compound & space group & system & experimental value & functional & result \\
\hline
MoCsO$_{2}$F$_{3}$ & Imma & (001) slab & - & r2SCAN meta-GGA & E$_{surf}$ 0.15 J/m² \\
CdAl12O19 & P63/mmc & - & - & the Bethe-Salpeter equation (on r²SCAN's bands) & BSE binding energy of the lowest singlet exciton 0.868 eV; singlet–triplet exchange splitting of the lowest exciton 40.2 meV; first bright exciton's oscillator strength in its most strongly absorbed polarisation 1.0 per nm³; total oscillator strength of the first bright excitonic transition 0.34 per nm³; splitting between the lowest singlet and the first non-dark singlet 730 meV; energy offset ΔE of the lowest optically bright exciton from the lowest singlet state 836 meV \\
ZrSc$_{3}$N$_{3}$ & C2/m & (203) slab & - & r2SCAN meta-GGA & E$_{surf}$ 1.68 J/m² \\
AsTe$_{2}$ & C2 & - & - & rev-vdW-DF2 & net magnetic moment μ 0.00 Bohr magnetons per atom \\
Sc$_{3}$BiO$_{7}$ & Cmcm & - & - & HSE06 hybrid DFT & net magnetic moment μ 0.00 Bohr magnetons per atom \\
cubic CdTe & - & - & thermal conductivity 7.5 W/(m K) (300 K) & Boltzmann equation in r²SCAN+rVV10 & wave-like tunneling fraction of the lattice thermal conductivity at 300 K from the Boltzmann transport equation with r2SCAN 2.00 %; κ$_{ph}$ anisotropy ratio (max/min, 300 K, r2SCAN-BTE) 1.00; lowest principal lattice thermal conductivity at 300 K from the phonon Boltzmann equation with r2SCAN force constants 5.52 W/(m·K); r2SCAN BTE mode-averaged phonon linewidth normalized by frequency at 300 K 2.70 %; isotropically averaged lattice contribution to the thermal conductivity at 300 K (vdW-corrected r2SCAN) 5.52 W/(m·K) \\
PdAsTe & P2$_{1}$3 & - & - & rev-vdW-DF2 & mean atomic volume 21.5 Å³/atom \\
willemite-type Zn$_{2}$GeO$_{4}$ & - & gap: own, wavelength: 589, thickness: 500 & - & r²SCAN with independent particles and r²SCAN's gap, at 589 nm & refractive index at 589 nm (for photon energies below the direct gap) 1.89; double refraction at 589 nm (if that is longer than the direct-gap wavelength) 0.029 \\
CdHg$_{2}$Se$_{3}$ & Imm2 & - & - & r²SCAN+rVV10 & incompressibility 53 GPa \\
Zn$_{2}$MgN$_{2}$ & Ibca & (110) slab & - & r2SCAN meta-GGA & E$_{surf}$ 1.24 J/m² \\
Co$_{5}$Mg$_{2}$B$_{4}$ & Fmmm & (130) slab & - & r2SCAN meta-GGA & E$_{vac}$ − E$_{F}$ 3.96 eV \\
Mn5O8 & C2/m & - & volume 10.42 Å³/atom (diffraction) & r2SCAN meta-GGA & mean atomic volume 10.3 Å³/atom \\
C15 Al$_{2}$Gd & - & - & saturation moment per atom 2.37 μB (printed per Gd atom) & r2SCAN meta-GGA & net magnetic moment μ 2.52 Bohr magnetons per atom \\
quadruple perovskite Cr$_{4}$Cu$_{3}$YO$_{12}$ & - & temperature: 900 & - & Boltzmann equation in r²SCAN+U & mean phonon Γ/ω at 900 K (r2SCAN+U BTE) 3.28 % \\
YNa$_{5}$O$_{4}$ & Immm & - & - & HSE06 hybrid DFT & calculated E$_{g}$^dir 3.54 eV; crystal density 3.12 g/cm^3; E$_{hull}$ (compound itself excluded from the hull) 55 meV atom⁻¹ \\
InBiBa$_{2}$S$_{5}$ & Cmc2$_{1}$ & (110) slab & - & r2SCAN meta-GGA & E$_{surf}$ 0.59 J/m² \\